Simulation summary

| crystal | symmetry | method | remark | Debye temperature from elastic constants [K] | measured |
|---|---|---|---|---|---|
| barium hafnium sulfide | Pm-3m | MACE-MPA-0 (machine-learned potential) | - | 295.6 | - |
| SiSn | P-6m2 | r²SCAN | - | 333.2 | - |
| NiZnO2 | P1 | CHGNet 0.3.0 (machine-learned potential) | doubtful: it relaxed to a cell whose proportions differ from the given one's by over 8% | 305.3 | - |
| HfZrCN | P4/mmm | GGA-PBEsol | - | 625.1 | - |
| In2Ga3N5 | C2 | SevenNet-l3i5 (machine-learned potential) | - | 464.5 | - |
| Zn3SeTe2 | I-4m2 | GGA-PBE | - | 210.6 | - |
| InBSb2 | P-4m2 | DFT-LDA | - | 259.1 | - |
| GeSiS4 | I-4 | GGA-PBE | - | 279.8 | - |
| CaZn2S2Se | Imm2 | GGA-PBEsol | - | 199.2 | - |
| B2AsSb | P-4m2 | GGA-PBEsol | - | 552.9 | - |
| Zr4S7Se | R3m | GGA-PBE | - | 298.3 | - |
| InGa3Al2N6 | Cm | MACE-MPA-0 (machine-learned potential) | - | 611.5 | - |
| marcasite-type OsP2 | Pnnm | GGA-PBEsol | - | 557.9 | - |
| PbGe2Te3 | P-3m1 | GGA-PBEsol | - | 249.0 | - |
| copper monoxide | P63mc | r²SCAN | - | 282.9 | CuO (C2/c): Debye temperature = 390 K (calorimetric, low-temperature heat capacity) |
| hcp copper | - | r²SCAN | - | 358.2 | Cu (phase not stated): Debye temperature = 343 K (calorimetric, from T^3 law near 0 K) |
| InGa3As4 | P3m1 | r²SCAN | - | 313.4 | - |
| indium monophosphide | P-6m2 | PET-OMAD-S (machine-learned potential) | - | 242.4 | InP (F-43m): Debye temperature = 321 K |
| NbWC | P3m1 | GGA-PBEsol | - | 506.8 | - |
| Al3BSb2As2 | Pmm2 | MACE-MPA-0 (machine-learned potential) | - | 289.6 | - |
| InGa5P6 | Cm | GFN1-xTB (tight binding) | - | 359.3 | - |
| silver monobromide | F-43m | PET-OMAD-S (machine-learned potential) | - | 97.47 | AgBr (Fm-3m): Debye temperature = 145 K (single crystal) |
| barium aluminum tantalate | Fm-3m | GGA-PBE | - | 499.4 | - |
| TiWCN | R3m | PW91 | - | 609.6 | - |